DFT results

| crystal | symmetry | system | method | remark | result | measured |
|---|---|---|---|---|---|---|
| ReO3-type O3W | - | - | GGA-PBE | doubtful | electron effective mass 0.24 electron masses | O3W (P21/c): electron mass = 0.9 m_e (298 K, approximate value) |
| InN2Sc | Pmn21 | - | GGA-PBEsol | - | bulk modulus 141 GPa | - |
| Y2Sc2InN5 | R3m | -4.5% biaxial strain in the (11-20) plane | PW91 | - | calculated band gap 0.52 eV | - |
| NbP | Fm-3m | - | r²SCAN | doubtful: it includes the strain energy of another functional's geometry | energy relative to the I41md structure 407.1 meV/atom | - |
| CuFeMgMo | P4mm | using the MoFeCuIn cell parameters | GGA-PBE | - | magnetic moment 0.44 μB per atom | - |
| InAl2Sb3 | P3m1 | - | DFT-LDA | - | shear modulus (Hill average) 26.90 GPa; Young's modulus (Hill average) 68.94 GPa; elastic constant C11 93.22 GPa; elastic constant C12 34.74 GPa; elastic constant C13 29.45 GPa | - |
| CHfNNb | P4/mmm | - | GGA-PBEsol | - | volume 11.2 Å³ per atom | - |
| half-Heusler GeNiTi | - | - | PW91 | - | electron effective mass 0.92 electron masses | - |
| BN | F-43m | -3% uniaxial strain along [111] | DFT-LDA | - | volume 5.6 Å³ per atom | unstrained BN (F-43m): volume = 5.91 Å³/atom (diffraction) |
| tetragonal Cl6K2Sn | - | - | GGA-PBE | - | volume 30.2 Å³ per atom | volume = 27.61 Å³/atom (diffraction) |
| AlGaInLuO6 | Cm | +1.2% strain applied along the [010] axis | GGA-PBE | doubtful | hole mass (harmonic mean over directions) 2.401 m_e | - |
| Mg2Ni2O9Ta2 | P-3c1 | - | PBE+U | - | formation energy -2.75 eV per atom | - |
| high-temperature clinoenstatite (MgO3Si) | - | +1% strain applied along the [100] axis | GGA-PBE | without LO-TO splitting | highest zone-center phonon 1030 cm⁻¹ | unstrained MgO3Si (R-3): highest zone-centre phonon = 802 cm⁻¹ (powder, 293 K, Raman spectroscopy) |
| Cd2Co3Cu3N2 | P-4m2 | (001) biaxial strain, ε = +0.8% | GGA-PBE | - | magnetic moment 0.22 μB per atom | - |
| HfSi | Cmcm | - | PET-MAD-S 1.6 (machine-learned potential) | doubtful: it relaxed to a cell whose proportions differ from the given one's by over 8% | volume 19.4 Å³ per atom | HfSi (Pnma): volume = 16.97 Å³/atom (diffraction) |
| CdSe2Sn | R3m | - | HSE06@PBE | - | calculated smallest direct gap 1.743 eV | - |